Calculated properties

| Crystal | Space group | Case | experiment | Functional | Remark | Result |
|---|---|---|---|---|---|---|
| Al₃GaN₄ | #6 | +2% biaxial strain parallel to (010), zero out-of-plane strain | Al0.75Ga0.25N (alloy, wurtzite, P63mc): band gap = 5.25 eV (film, 300 K, deep-UV photoluminescence) | HSE06@PBE | - | calculated band gap 4.46 eV |
| SnIn₂AgAu₄ | #25 | - | - | DFT-PBE | - | calculated band gap 0.00 eV |
| Ni₃Ir₃GeSi₂ | #174 | - | - | DFT-PBE | - | density 12.68 g/cm³; mean distance to the nearest neighbour 2.351 Å; lattice constant a 6.011 Å; lattice constant c 3.689 Å; mean distance from the Ir site to its 11 nearest neighbours 2.696 Å |
| PbCd₃Se₄ | #38 | - | - | DFT-PBEsol | without LO-TO splitting | highest zone-center phonon frequency 176 cm-1 |
| MnNiP | P-62m | - | - | rev-vdW-DF2 | - | density of states within about 0.2 eV of the Fermi level 0.638 states/eV per atom; spin polarisation near the Fermi level -60.41 %; largest spin moment on one atom 2.335 μB |
| PtIrMn₆ | #187 | +0.5% equibiaxial strain in (0001) | - | vdW-DF-C09 | - | calculated band gap 0.00 eV |
| MoTi | #221 | - | - | PET-OMat-S (machine-learned potential) | without LO-TO splitting | highest zone-center phonon frequency 243 cm-1 |
| cubic TiSrO₃ | - | at the lattice parameters of SrNbO₃ | - | DFT-PBEsol | - | mean distance to the nearest neighbour 2.175 Å; mean distance from the Ti site to its 6 nearest neighbours 2.009 Å |
| In2Ga3P5 | C2 | - | - | vdW-DF | - | volume 24.3 Å³/atom |
| Ti2TaVSi4 | Pmm2 | - | - | DFT-PBE | - | volume 14.6 Å³/atom |
| CoRu | Pm-3m | on the lattice of CoFe | - | DFT-PBEsol | - | mean distance to the nearest neighbour 2.423 Å; mean distance from the Ru site to its 8 nearest neighbours 2.423 Å |
| GaIn₃SbAs₃ | #6 | -2.25% equibiaxial strain in (001) | - | DFT-PBE | - | energy relative to the unstrained cell 8.989 meV/atom; mean in-plane stress, positive in tension -2.177 GPa |
| Zr₂SrBaO₆ | #38 | +1.2% [001] uniaxial strain | - | SevenNet-0 (machine-learned potential) | - | energy relative to the unstrained cell 1.195 meV/atom; uniaxial stress, positive in tension 2.091 GPa |
| W₄V | #69 | - | - | DFT-PBE | - | volume 15.6 Å³/atom |
| WTiHf₂O₈ | #47 | +1.6% [100] uniaxial strain | - | DFT-PBEsol | - | calculated band gap 0.00 eV |
| AuMg₅ | #155 | - | - | DFT (LDA) | - | density of states within about 0.2 eV of the Fermi level 0.304 states/eV per atom |